tetragonal PdNiV in P4/nmm, No. 129 / PBEsol / mean atomic volume 13.3 A^3/atom
wurtzite zinc sulfide in P6<sub>3</sub>mc, No. 186, started as wurtzite / Stillinger-Weber (force field) / mean atomic volume 19.7 A^3/atom [measured: volume 19.81 Å³/atom (diffraction)]
NaLiAu2Te2 in P-3m1 / PET-OMat-S (machine-learned potential) (remark: without LO-TO splitting) / highest Γ-point phonon frequency 169 cm-1
tetragonal ZrTiCu<sub>2</sub> in P4mm, No. 99 / LDA (remark: doubtful: it includes the strain energy of another functional's geometry) / formation energy per atom -0.06 eV per atom
trigonal Zn<sub>3</sub>SeTe<sub>2</sub> in P3m1, No. 156 / PBE / arithmetic mean of the Voigt and Reuss shear moduli 23.63 GPa / Young's modulus (Voigt–Reuss–Hill average) 60.75 GPa / elastic stiffness constant C<sub>11</sub> 83.28 GPa / elastic stiffness constant C<sub>12</sub> 30.88 GPa / elastic stiffness constant C<sub>13</sub> 26.50 GPa
monoclinic TiW<sub>4</sub> in C2/m, No. 12, -0.75% uniaxial strain along [010] / PBE / maximum first-shell Ti–neighbour separation r<sub>max</sub> 2.783 angstrom / mean strain normal to the load axis 0.243 %
SnGeSi4N8 in Pm / HSE06@PBE / calculated min. direct gap 4.146 eV
tetragonal Sn<sub>2</sub>HfTiO<sub>6</sub> in I4mm, No. 107 / PBEsol / lowest zone-centre optic mode frequency (negative when imaginary) -72.60 cm-1
monoclinic In<sub>2</sub>GaAlP<sub>4</sub> in Cm, No. 8, -3% biaxial strain in the (001) plane / PBEsol / calculated E<sub>gap</sub> 1.11 eV [measured: unstrained Al0.25Ga0.25In0.5P (alloy, F-43m): band gap 2.25 eV (disordered alloy, at direct-indirect crossover composition)]
orthorhombic Pd<sub>2</sub>GeSi in Pmn2<sub>1</sub>, No. 31, +3% uniaxial strain along [010], other dimensions held / PBE / mean distance to the closest neighbouring atom 2.520 angstrom / shortest Si nearest-neighbour distance 2.470 angstrom / maximum first-shell Si–neighbour separation r<sub>max</sub> 2.975 angstrom
YScSi2O7 in C2, +1% uniaxial strain along [100] / PBEsol / unit-cell parameter a 6.756 angstrom / b 8.646 angstrom / lattice parameter c 4.676 angstrom / density 3.748 g/cm3 / mean distance to the closest neighbouring atom 1.732 angstrom / shortest Sc nearest-neighbour distance 2.104 angstrom
hexagonal VFeB in P-62m, No. 189 / MACE-MPA-0 (machine-learned potential) / formation energy per atom -0.56 eV per atom